DFT results

When SnHf2CGe2 in P3m1 is calculated with rev-vdW-DF2, the mean atomic volume is 21 Å^3/atom.
We ran DFT-PBEsol on orthorhombic ordered In0.75Ga0.25P in Pmmm, #47 (at 3 GPa) and found that its mean atomic volume is 19 Å^3/atom.
We ran PET-MAD-S 1.6 (machine-learned potential) on Pb3Zr3In2N2 in P-4m2 and found that its mean atomic volume is 23 Å^3/atom.
When orthorhombic ZrMo3Fe3Sn6 in Cmm2, #35 is calculated with PET-OMat-S (machine-learned potential), the mean atomic volume is 18 Å^3/atom.
When rhombohedral NbGe2Sb in R3m, #160 is calculated with DFT-PBEsol, the mean atomic volume is 20 Å^3/atom.
When cubic ErGa3 in Pm-3m, #221 (at 15 GPa) is calculated with MACE-MPA-0 (machine-learned potential), the mean atomic volume is 17 Å^3/atom. Measurements on ErGa3 (Pm-3m) at ambient pressure find a volume of 18.67 Å³/atom (diffraction).
When tetragonal HfSiO4 in I41md, #109 is calculated with MACE-MPA-0+D3(BJ) (machine-learned potential), the mean atomic volume is 10 Å^3/atom. In experiments on HfSiO4 (I41/amd), the volume is 10.73 Å³/atom (diffraction).
We ran DFT-PBEsol on trigonal ordered InP0.5As0.5 in P3m1, #156 and found that its mean atomic volume is 27 Å^3/atom.
When tetragonal ordered Sn0.125Si0.875 in I-42m, #121 is calculated with r2SCAN+rVV10, the mean atomic volume is 22 Å^3/atom.
We ran DFT-PBEsol on rhombohedral ZnAuAlO4 in R3m, #160 and found that its mean atomic volume is 11 Å^3/atom.
When monoclinic Eu2ZnO3 in C2/c, #15 is calculated with PBE+U, the mean atomic volume is 16 Å^3/atom.
When tetragonal BaSrTi2O6 in I4mm, #107 (+4.5% uniaxial strain along [100]) is calculated with rigid-ion Morse (force field), the mean atomic volume is 13 Å^3/atom.